DFT results

With r²SCAN+U, we obtain for CaLaCrMoO6 (Pc, #7) a volume of 12 Å³/atom.
With r²SCAN+rVV10, we obtain for Bi2Te3 (C2/m) a volume of 35 Å³/atom. When Bi2Te3 (R-3m) is measured, the volume is 33.87 Å³/atom (diffraction).
Calculations on CaRhIn4 (Pmma) with r2SCAN meta-GGA yield a volume of 23 Å³/atom.
Calculations on luzonite-type InGa3As4 with r²SCAN+rVV10 yield a volume of 24 Å³/atom.